DFT results

compound  space group  system  method  remark  result  experiment
PdSn3P4  Fmm2, no. 42  -  PBEsol+DMFT  -  long-time d-shell moment in the paramagnet (maximum over sites) 0.000 μ_B; instantaneous d-shell moment (maximum over sites) 0.713 μ_B; quasiparticle mass enhancement 1.012  -
Co4LiIn3  P4/mmm, no. 123  -  DFT-PBEsol  -  formation enthalpy 0.18 eV/atom  -
Au2Ag3  R-3m  -  EAM (force field)  -  elastic constant C44 27.39 GPa; Poisson's ratio (Voigt–Reuss–Hill average) 0.376; aggregate compressional wave velocity V_P 3.431 km s⁻¹; v_t (polycrystal) 1.530 km s⁻¹; elastic Debye temperature θ_D 200.6 K  -
HfFe4Al  F-43m, no. 216  spins parallel  DFT-HSE06  -  net magnetic moment μ 1.37 μB per atom  -
Ta4IrCu3  Pmmm, no. 47  -  DFT-PBEsol  -  bulk modulus B 219 GPa  -
silver bismuth telluride  R3m, no. 160  -  optPBE-vdW  -  average volume per atom 39.1 Å^3/atom  AgBiTe2 (P-3m1): volume 29.89 Å³/atom (diffraction)
C20H28S4  P-1  -  HSE06+D3  -  average volume per atom 9.4 Å^3/atom  volume 9.83 Å³/atom (293 K, diffraction)
Mg2ScN  R-3m, no. 166  -  PET-OMat-S (machine-learned potential)  -  minimum optical phonon frequency ω_min at the Γ point (imaginary modes negative) 72.72 cm⁻¹  -
PbHfSe3  Amm2, no. 38  -  DFT-PBEsol  -  formation enthalpy -0.80 eV/atom  -
Pt2TaS6  C2/m, no. 12  on the lattice of Zr2TaS6  DFT-HSE06  -  calculated VBM–CBM gap 0.00 eV  -
CaPb3Ge2O8  C2, no. 5  +1% uniaxial strain along [010], other dimensions held  DFT-HSE06  -  calculated VBM–CBM gap 4.01 eV  -
CoIrNi4Zn2C2  I4/mmm, no. 139  -  DFT-PBEsol  -  elastic constant C33 518.8 GPa; elastic constant C44 73.85 GPa; Poisson's ratio (Voigt–Reuss–Hill average) 0.328; aggregate compressional wave velocity V_P 6.020 km s⁻¹; v_t (polycrystal) 3.048 km s⁻¹; elastic Debye temperature θ_D 461.3 K  -
CsReF6  R-3  -  DFT-r2SCAN  -  maximum local spin moment 1.682 μ_B  -
Au2Ge  Fm-3m, no. 225  on the lattice of Au2Si  DFT-r2SCAN  -  calculated VBM–CBM gap 0.00 eV  -
La6CuAgAl6Si4  P-62m, no. 189  -  DFT-r2SCAN  -  average volume per atom 22.4 Å^3/atom  -
AgPd2Zn  P4/mmm, no. 123  started as P4/mmm  PET-MAD-S 1.6 (machine-learned potential)  without LO-TO splitting  ω_max(Γ) 213 cm⁻¹  -
nickel germanide  P63/mmc, no. 194  -  SCAN  doubtful: it includes the strain energy of another functional's geometry  energy relative to the P213 phase -147.7 meV per atom  -
B4N2PAs  P3m1, no. 156  -  MS-PBEl  -  density of states within about 0.2 eV of the Fermi energy 0.043 states/eV per atom  -
Mo2VSi2  P4/mbm, no. 127  on the lattice of Ti2VSi2  DFT-PBEsol  -  density of states within about 0.2 eV of the Fermi energy 0.883 states/eV per atom  -
Ge2SiC  R3m, no. 160  -  DFT-HSE06  -  density of states within about 0.2 eV of the Fermi energy 0.094 states/eV per atom  -
Sn2Ge4SeTe5  C2/m, no. 12  -  SevenNet-0 (machine-learned potential)  -  formation enthalpy -0.19 eV/atom  -
CoAg  R-3m, no. 166  +0.8% biaxial strain in the (0001) plane  DFT-PBEsol  -  density of states within about 0.2 eV of the Fermi energy 1.163 states/eV per atom; mean Fermi velocity ⟨v_F⟩ 3.148 10⁵ m/s; spin polarization around the Fermi energy -74.91 %; maximum local spin moment 1.762 μ_B; E_MAE (easy axis > 0) -0.091 meV per atom; magnetocrystalline anisotropy constant K (K > 0 for an easy axis) -1.057 MJ/m³  -
Lu8AsP3Sb4  I4/mmm  -  DFT-PBEsol  -  average volume per atom 24.0 Å^3/atom  -
Fe3Si2  R-3m, no. 166  -0.75% biaxial strain in the (0001) plane  DFT-r2SCAN  doubtful  E_strained − E_unstrained 2.065 meV per atom; mean in-plane stress (negative in compression) -3.290 GPa  -